First-principles data

Within WC, the orthorhombic In2AlAs2Sb (100) surface in Imm2 (6.4 Å slab) is found to have an electron affinity (EA) of 4.52 eV.
Within HSE06@PBE, the tetragonal K2HgO2 (100) surface in I4/mmm (5.8 Å slab) is found to have an electron affinity (EA) of 2.41 eV.
A neutral O_i center in tetragonal ordered KTa0.5Nb0.5O3 in P4/mmm (30-atom host supercell, chemical potentials taken from the elemental phases) was studied in PBEsol, where its defect formation energy equals 4.55 eV.
Within r2SCAN, monoclinic CdBiS2Br in C2/m is found to have an a-axis lattice constant of 13.07 Å, a unit cell dimension b of 4.032 Å, a c of 9.653 Å, a density ρ of 6.078 g/cm³, a ⟨dNN⟩ of 2.650 Å and an interaxial angle β in the conventional cell of 91.54 degrees. Measurements on it find a = 12.977 Å (293.15 K, X-ray diffraction, on the paper's own axes).
orthorhombic TiTaVMoSi8 in Pmm2 was studied in PET-MAD-S 1.6 (machine-learned potential) (remark: doubtful: the cell and its end members may not have kept one structure), where its energy of mixing ΔE_mix (reference states: TiTa2MoSi8 and TiV2MoSi8, both in space group Pmm2) equals 4.004 meV atom⁻¹.
A Ge_Al center in tetragonal Pt2CuAl in P4/mmm (substituted fraction x = 1/8) was studied in r2SCAN, where its substitution energy equals 1.82 eV.
Within PBEsol, the full-Heusler MnNi2Al (110) surface (4.0 Å slab) is found to have a ⟨dNN⟩ of 2.413 Å, an extent of the slab's atomic coordinates along the surface normal of 2.246 Å and a minimum interatomic distance of 2.402 Å.
Within LDA, a (10-10) film of ZnSe (about 10 Å thick, with Te for the outermost Se) is found to have an IP of 5.21 eV.
A Sc_Ca center (next to 1 Ge and 3 Si) in orthorhombic ordered SrCaSi0.5Ge0.5 in Pmn2_1 (substituted fraction x = 1/8) was studied in SevenNet-0 (machine-learned potential), where its substitution energy equals -0.08 eV.
the monoclinic ordered ZnS0.5Se0.25Te0.25 (010) surface in Cm (8.1 Å slab) was studied in PET-MAD-S 1.6+D3(BJ) (machine-learned potential), where its specific surface energy equals 0.55 J m-2.
Within PBE, a sheet of LaLuTe6 is found to have a ⟨dNN⟩ of 3.109 Å, a z_max − z_min of the atomic positions of 9.329 Å, an a-axis lattice constant of 6.173 Å, a unit cell dimension b of 6.175 Å, a mean interatomic distance between lanthanum and its 9 nearest neighbouring atoms of 3.311 Å and a mean interatomic distance between lutetium and its 9 nearest neighbouring atoms of 3.278 Å.
Within HSE06, a 2D slab of H2CdO2 is found to have an electron affinity (EA) of 1.63 eV.